Computed values

ScAlO3 (I4/mcm)
functional: DFT-PBE
ρ_calc: 4.164 g/cm^3
⟨dNN⟩: 1.921 Å
cell parameter a: 5.160 Å
c lattice constant: 7.184 Å
avg. NN distance at the Sc site (8 neighbors): 2.387 Å
experimental value: ScAlO3 (perovskite, Pnma): density 4.28 g/cm³

2H-stannic sulfide
functional: rVV10
ρ_calc: 4.291 g/cm^3
⟨dNN⟩: 2.624 Å
cell parameter a: 3.742 Å
c lattice constant: 5.835 Å
avg. NN distance at the Sn site (6 neighbors): 2.624 Å
experimental value: density 4.5 g/cm³ (hexagonal), a = 3.645 Å (CdI2 type (C6))

MnGe3SSe3 (R3m)
functional: DFT-PBE
ρ_calc: 5.258 g/cm^3
⟨dNN⟩: 2.742 Å
cell parameter a: 3.927 Å
c lattice constant: 38.44 Å
avg. NN distance at the Mn site (6 neighbors): 2.717 Å

Mg3CTe (Pm-3m), (001) biaxial strain, ε = -1.2%
functional: DFT-PBEsol
ρ_calc: 4.044 g/cm^3
⟨dNN⟩: 2.394 Å
minimum first-shell coordination distance d_min of Mg: 2.203 Å
d_max from Mg to its first coordination shell: 2.247 Å
out-of-plane strain ε⊥ for the (001) orientation: 0.791 %

TaWN2 (P-6)
functional: DFT-PBEsol
ρ_calc: 14.85 g/cm^3
⟨dNN⟩: 2.049 Å
cell parameter a: 5.128 Å
c lattice constant: 5.786 Å
avg. 1NN shell distance (W site): 2.107 Å

Ba3ZrNbSnO9 (Amm2)
functional: DFT-PBE
ρ_calc: 6.472 g/cm^3
⟨dNN⟩: 2.246 Å
cell parameter a: 4.191 Å
cell length b: 5.924 Å
c lattice constant: 17.75 Å
avg. NN distance at the Nb site (6 neighbors): 2.070 Å

CoCu2Al2 (R3m)
functional: DFT-PBEsol
ρ_calc: 6.392 g/cm^3
⟨dNN⟩: 2.504 Å
cell parameter a: 2.671 Å
c lattice constant: 30.26 Å
avg. NN distance at the Co site (12 neighbors): 2.570 Å

In4PSb3 (Amm2)
functional: DFT-PBE
ρ_calc: 5.250 g/cm^3
⟨dNN⟩: 2.734 Å
cell parameter a: 4.570 Å
cell length b: 9.155 Å
c lattice constant: 12.93 Å
avg. NN distance at the In site (4 neighbors): 2.803 Å

ZrVMnOs (F-43m)
functional: DFT-PBE
ρ_calc: 10.78 g/cm^3
⟨dNN⟩: 2.686 Å
cell parameter a: 6.203 Å
avg. NN distance at the V site (8 neighbors): 2.686 Å

bismuth orthotantalate (BiTaO4) (Cmc2_1)
functional: DFT-PBE
ρ_calc: 8.644 g/cm^3
⟨dNN⟩: 2.040 Å
cell parameter a: 3.944 Å
cell length b: 15.52 Å
c lattice constant: 5.700 Å
avg. NN distance at the Bi site (9 neighbors): 2.720 Å
experimental value: BiTaO4 (phase not stated): density 9.149 g/cm³ (from XRD lattice parameters)

Au3SbS3 (R3c)
functional: DFT-PBEsol
ρ_calc: 9.035 g/cm^3
⟨dNN⟩: 2.351 Å
cell parameter a: 10.54 Å
c lattice constant: 9.272 Å
avg. NN distance at the Au site (3 neighbors): 2.553 Å

GeSnO2 (P4mm)
functional: r²SCAN+rVV10
ρ_calc: 6.048 g/cm^3
⟨dNN⟩: 2.110 Å
cell parameter a: 3.675 Å
c lattice constant: 4.539 Å
avg. NN distance at the Ge site (4 neighbors): 2.078 Å

SnSeTe (Pm)
functional: PBE+D3(BJ)
ρ_calc: 6.484 g/cm^3
⟨dNN⟩: 2.832 Å
cell parameter a: 6.927 Å
cell length b: 3.994 Å
c lattice constant: 12.24 Å
conventional unit cell angle β: 100.4 °

CdMgSSe (P3m1)
functional: DFT-PBE
ρ_calc: 3.898 g/cm^3
⟨dNN⟩: 2.536 Å
cell parameter a: 4.215 Å
c lattice constant: 13.72 Å
avg. NN distance at the Mg site (4 neighbors): 2.534 Å

bcc cobalt metal
functional: DFT-PBE
ρ_calc: 8.836 g/cm^3
⟨dNN⟩: 2.432 Å
cell parameter a: 2.808 Å
avg. NN distance at the Co site (8 neighbors): 2.432 Å
experimental value: a = 2.82 Å (bcc); Co (α): density 8.9 g/cm³ (293 K)

BiGeSbTe4 (I-4m2)
functional: DFT-PBEsol
ρ_calc: 6.829 g/cm^3
⟨dNN⟩: 2.984 Å
cell parameter a: 6.076 Å
c lattice constant: 12.04 Å
avg. NN distance at the Bi site (6 neighbors): 3.061 Å

MoHfP2 (P-3m1)
functional: DFT-PBE
ρ_calc: 8.676 g/cm^3
⟨dNN⟩: 2.522 Å
cell parameter a: 3.317 Å
c lattice constant: 6.758 Å
avg. NN distance at the Hf site (6 neighbors): 2.621 Å

body-centered cubic gold
functional: DFT-PBE
ρ_calc: 17.93 g/cm^3
⟨dNN⟩: 2.872 Å
cell parameter a: 3.317 Å
avg. NN distance at the Au site (8 neighbors): 2.872 Å
experimental value: Au (fcc, Fm-3m): density 19.32 g/cm³ (273 K)

CsCl-type rubidium chloride, (110) biaxial strain, ε = -1.2%
functional: DFT-PBEsol
ρ_calc: 3.470 g/cm^3
⟨dNN⟩: 3.326 Å
minimum first-shell coordination distance d_min of Rb: 3.326 Å
d_max from Rb to its first coordination shell: 3.373 Å
out-of-plane strain ε⊥ for the (110) orientation: 0.890 %
experimental value: unstrained RbCl (NaCl type, Fm-3m): density 2.76 g/cm³

wurtzite gallium monophosphide (P6_3mc)
functional: DFT-PBE
ρ_calc: 4.004 g/cm^3
⟨dNN⟩: 2.382 Å
cell parameter a: 3.883 Å
c lattice constant: 6.396 Å
avg. NN distance at the Ga site (4 neighbors): 2.385 Å
experimental value: GaP (P63mc): a = 3.842, c = 6.335 Å (nanostructure, synchrotron X-ray diffraction); GaP (zincblende, F-43m): density 4.14 g/cm³ (300 K)

ZnGePAs (R3m)
functional: DFT-PBE
ρ_calc: 4.546 g/cm^3
⟨dNN⟩: 2.410 Å
cell parameter a: 3.992 Å
c lattice constant: 19.37 Å
avg. NN distance at the Ge site (4 neighbors): 2.472 Å

GaAlPSb (I-4m2)
functional: DFT (r2SCAN)
ρ_calc: 4.227 g/cm^3
⟨dNN⟩: 2.472 Å
cell parameter a: 8.201 Å
c lattice constant: 11.65 Å

TeMoO6 (P4mm)
functional: DFT-PBE
remark: doubtful
ρ_calc: 4.727 g/cm^3
cell parameter a: 5.370 Å
c lattice constant: 3.893 Å
avg. NN distance at the Te site (5 neighbors): 1.920 Å

CdS (P63mc)
functional: DFT (LDA)
ρ_calc: 4.979 g/cm^3
⟨dNN⟩: 2.501 Å
cell parameter a: 4.086 Å
c lattice constant: 20.00 Å
avg. NN distance at the Cd site (4 neighbors): 2.501 Å
experimental value: CdS (greenockite, hexagonal, P63mc): density 4.82 g/cm³